First-principles data

Sc4ZrS [C2/c], at 2 GPa / HSE06 / calculated electronic band gap: 0.0 eV
Bi₃SbSeTe₅ [No. 160], at 1 GPa / TPSSh / calculated electronic band gap: 0.7 eV
PbSb2O6-type nickel(II) antimonate, at 3 GPa / HSE06 / calculated electronic band gap: 3.5 eV; vs experiment: NiSb2O6 (tetragonal trirutile, P42/mnm): band gap = 3.2 eV (powder, nanostructure, UV-vis absorption)
Pt₄B [No. 166] / HSE06 / calculated electronic band gap: 0.0 eV
ZrSn₃S₄Se₄ [No. 10] / evGW0@r2SCAN / calculated electronic band gap: 1.1 eV
alpha-Ti₃C₂Si, +1% biaxial strain in the (10-10) plane / PBEsol / calculated electronic band gap: 0.0 eV; vs experiment: unstrained Ti3C2Si (P63/mmc): band gap = 0 eV (a metal, no gap)
Sn₆AgCu [No. 148] / SG4 / calculated electronic band gap: 0.0 eV
Zr₄CoN₅ [No. 87], spins alternating (110) planes / PBEsol / calculated electronic band gap: 0.0 eV
Co9ZnGa2 [P4/mmm], at 8 GPa / r²SCAN / calculated electronic band gap: 0.0 eV
TaSe₅ [No. 63], +1% biaxial strain in the (100) plane, other dimensions held / HSE06+D3(BJ) / calculated electronic band gap: 0.0 eV
SnCd₅S₅Se [No. 8] / HSE06@PBE / calculated electronic band gap: 1.8 eV
AgRbBr₃ [No. 87], +3% uniaxial strain along [100], other dimensions held / HSE06 / calculated electronic band gap: 0.0 eV
ZrNa₂SeO₆ [No. 148], on the lattice of Na2ZrTeO6 / HSE06 / calculated electronic band gap: 3.0 eV
SnNbTiHf [No. 99], +1.6% biaxial strain in the (001) plane, other dimensions held / PBEsol+SOC / calculated electronic band gap: 0.0 eV
Pb₂HfCaO₆ [No. 216] / revM11 / calculated electronic band gap: 9.8 eV
Y₃Si₅N₉O [No. 57] / r²SCAN / calculated electronic band gap: 3.0 eV; vs experiment: band gap = 4.0 eV (powder)
ZnPbHg4S2Se4 [Cm] / r2SCAN0 / calculated electronic band gap: 1.8 eV
ZnLuCsF₆ [No. 149], on the lattice of CsScZnF6 / HSE06 / calculated electronic band gap: 7.7 eV
Al₃Cu₂ [No. 164], +0.8% biaxial strain in the (10-10) plane / HSE06 / calculated electronic band gap: 0.0 eV
MoSiO2 [P3m1], at 1 GPa / HSE06 / calculated electronic band gap: 0.0 eV
YNiCu [Pmma], +2% biaxial strain in the (100) plane, other dimensions held / r²SCAN / calculated electronic band gap: 0.0 eV
InCuSeS [No. 9] / evGW0@r2SCAN / calculated electronic band gap: 0.4 eV; vs experiment: InCuSeS (alloy, I-42d): band gap = 1.2 eV
RhScSi [No. 62] / HSE06 / calculated electronic band gap: 0.0 eV
In5AsSb4 [Cmmm] / HSE06 / calculated electronic band gap: 0.0 eV
SnHfS₂Te₂ [No. 74], +2.4% biaxial strain in the (001) plane, other dimensions held / rev-vdW-DF2 / calculated electronic band gap: 0.0 eV
Mg2Zn2Se3Te [C2] / r²SCAN / calculated electronic band gap: 2.4 eV
AuY [No. 63] / LDA (VWN) / calculated electronic band gap: 0.0 eV
WNb3S4Se2Te2 [P3m1] / rev-vdW-DF2 / calculated electronic band gap: 0.0 eV
C₈H₇Cl₄N₂O₂ [No. 11], at 1.5 GPa / HSE06+D3(BJ) / calculated electronic band gap: 0.0 eV
C₁₀F₈ [No. 14], at 1.5 GPa / HSE06+D3(BJ) / calculated electronic band gap: 4.0 eV
Mo₃Se₂S₂ [No. 12] / PBEsol+DMFT / calculated electronic band gap: 0.0 eV
ordered SnZnTe₀.₇₅Se₁.₂₅ [No. 35], Cmm2 order with 25% unlike pairs / rev-vdW-DF2 / calculated electronic band gap: 0.0 eV